monoclinic Sc₂Y₄C₃S₃ (C2/c)
functional: HSE06 hybrid DFT
computed smallest direct band-gap energy Eg,dir: 1.05 eV
bandgap calculated with spin–orbit coupling (SOC): 0.61 eV

ZrCr3Ge2 (P63/mmc)
functional: r2SCAN meta-GGA
number of 4d electrons per zirconium atom in filled states: 3.1
barycentre of the filled part of the Zr 4d band referenced to the Fermi energy: -2.60 eV
number of 3d electrons per chromium atom in filled states: 5.1
barycentre of the filled part of the Cr 3d band referenced to the Fermi energy: -2.48 eV
number of 4s electrons per germanium atom in filled states: 1.4
barycentre of the filled part of the Ge 4s band referenced to the Fermi energy: -9.68 eV

rhombohedral CuNi₂Co (R3m)
functional: r2SCAN meta-GGA
μ0M: 0.85 T
spin polarisation at the Fermi level: -68 %

monoclinic In₂Li₂GeS₆ (Cc)
functional: r2SCAN meta-GGA
number of 3p electrons per sulfur atom in filled states: 4.7
band center ε_3p − E_VBM of occupied S states: -1.78 eV

monoclinic BaAs₂ (Pc)
functional: r²SCAN+rVV10
mean atoms-in-molecules (AIM) basin volume for Ba: 27.8 Å3
mean atoms-in-molecules (AIM) basin volume for As: 30.2 Å3

triclinic C₈H₁₄CdO₁₂ (P1̄)
functional: r²SCAN+rVV10
V/N: 9 Å3/atom

tetragonal Pd₂CaAs₂ (P4/nmm)
functional: HSE06 hybrid DFT
computed band gap Eg: 0.0 eV
experiment: Pd2CaAs2 (I4/mmm): band gap 0 eV (a metal, no gap)

monoclinic Cd₂Cs₂Te₂S (C2/m)
functional: r²SCAN+rVV10 shifted to the HSE06 gap
refractive index (589 nm, 18° from c): 2.45
n(589 nm) at 13° from the a axis: 2.48
b-axis refractive index at 589 nm: 2.62